Pt (space group Fm-3m, No. 225) | r2SCAN | C$_{44}$: 71.25 GPa [measured: C44 76.5 GPa (single crystal, 300 K)]
BaPt$_{5}$ (space group P6/mmm, No. 191), biaxially strained by +0.5% in the (11-20) plane | PBEsol | length of lattice vector a: 5.546 Å | c: 4.318 Å | crystallographic density D$_{x}$: 16.15 g cm⁻³ | mean nearest-neighbour distance: 2.768 Å | minimum first-shell distance around Ba: 3.186 Å | longest Ba–neighbour distance in the first coordination sphere: 3.514 Å [measured: unstrained BaPt5 (CaCu5 type, P6/mmm): a = 5.505, c = 4.337 Å (X-ray powder diffraction), density 16.21 g/cm³ (X-ray density, X-ray powder diffraction)]
CdAlInTe$_{4}$ (space group I-4, No. 82), at a pressure of 3 GPa | PBEsol | calculated VBM–CBM gap: 0.95 eV
wurtzite GaN, (0001) biaxial strain, ε$_{∥}$ = +2%, ε$_{⊥}$ = 0 | r2SCAN (remark: without LO-TO splitting) | highest phonon wavenumber at q = 0 (without LO–TO splitting): 670 cm⁻¹ [measured: unstrained GaN (P63mc): highest zone-centre phonon 692 cm⁻¹ (300 K, inelastic x-ray scattering)]
ZrNiAl (space group P-62m, No. 189), (0001) biaxial strain, ε$_{∥}$ = -4.5%, ε$_{⊥}$ = 0 | PBEsol | average DOS within approximately ±0.2 eV of the Fermi level: 0.571 states/eV per atom | mean in-plane normal stress in the tension-positive convention: -16.78 GPa
La$_{2}$ScTiO$_{6}$ (space group Fm-3m, No. 225) | MACE-MPA-0 (machine-learned potential) | arithmetic mean of the Voigt and Reuss shear moduli: 51.24 GPa | Young's modulus (Voigt–Reuss–Hill average): 140.3 GPa | C$_{11}$: 317.7 GPa | C$_{12}$: 110.3 GPa | C$_{44}$: 30.60 GPa | ν$_{VRH}$: 0.370
BiSc2InN4 (space group P4/mmm), on the lattice of YSc2InN4 | PBEsol | bulk elastic modulus: 208 GPa
Si$_{3}$GeN$_{4}$SeO (space group P1, No. 1), P1 configuration, 42% heteroatomic pairs | MACE-MPA-0 (machine-learned potential) | E$_{f}$: -1.00 eV atom⁻¹